Task: estimate the GW (G0W0 from PBE) result for SnSiO4 (space group Cmmm, No. 65).
Answer: calculated band-gap energy 3.7 eV

Task: estimate the HSE06@PBE result for HfZrO4 (space group Cmmm, No. 65).
Answer: calculated band-gap energy 5.7 eV

Q: What does HSE06@PBE give for Li2TaNbO6 (space group Amm2) (+4.5% biaxial strain in the (100) plane)?
A: The calculated band-gap energy is 5.5 eV.

Q: What does GFN1-xTB (tight binding) give for ZrGeSi4N8 (space group R3m, No. 160)?
A: The calculated band-gap energy is 1.6 eV.

Q: What does GW (G0W0 from PBE) give for YNbO4 (space group P-4m2, No. 115)?
A: The calculated band-gap energy is 2.9 eV.
When YNbO4 (monoclinic fergusonite, C2/c) is measured, the band gap is 4.55 eV (powder, UV-vis diffuse reflectance).

Q: What does HSE06@PBE give for Ba2BiTaO6 (space group R-3) (-3% biaxial strain in the (0001) plane)?
A: The calculated band-gap energy is 3.6 eV.
In experiments on Ba2BiTaO6 (R-3), the band gap is 3.2 eV (film, 40 nm, optical absorption).

Task: estimate the HSE06@PBE result for Sr4As2O (space group I4/mmm, No. 139) (+1.5% uniaxial deformation along [110]).
Answer: calculated band-gap energy 1.9 eV

Q: What does GGA-PBE give for Cs2CuAsBr6 (space group P4/mmm, No. 123)?
A: The calculated band-gap energy is 0.0 eV.

Q: What does PW91 give for CdHgBe3Se5 (space group Imm2)?
A: The calculated band-gap energy is 1.2 eV.

Q: What does DFT-LDA give for an isolated sheet of TaWMo2Se8?
A: The calculated band-gap energy is 0.0 eV.

Task: estimate the GGA-PBEsol result for δ′-NbN (space group P63/mmc, No. 194) (-0.8% uniaxial deformation along [1-100]).
Answer: calculated band-gap energy 0.0 eV
In the lab, unstrained NbN (δ, cubic, Fm-3m) shows a band gap of 0 eV (a metal, no gap).

Q: What does GW (G0W0 from PBE) give for Sc2GaAlO6 (space group Cm, No. 8)?
A: The calculated band-gap energy is 5.4 eV.

Q: What does HSE06@PBE give for LiNbO3 (space group Cc, No. 9) (12 GPa)?
A: The calculated band-gap energy is 5.6 eV.
Experiment gives LiNbO3 (R3c) at ambient pressure a band gap of 4.0 eV (approximate value).

Q: What does GGA-PBE give for NbWTi2O8 (space group Pm) (+2.4% biaxial strain in the (100) plane)?
A: The calculated band-gap energy is 0.0 eV.

Q: What does GLLB-SC give for BaTeF6 (space group Fdd2, No. 43)?
A: The calculated band-gap energy is 8.3 eV.

Task: estimate the HSE result for ScGaAl2Sb4 (space group P4/mmm).
Answer: calculated band-gap energy 0.0 eV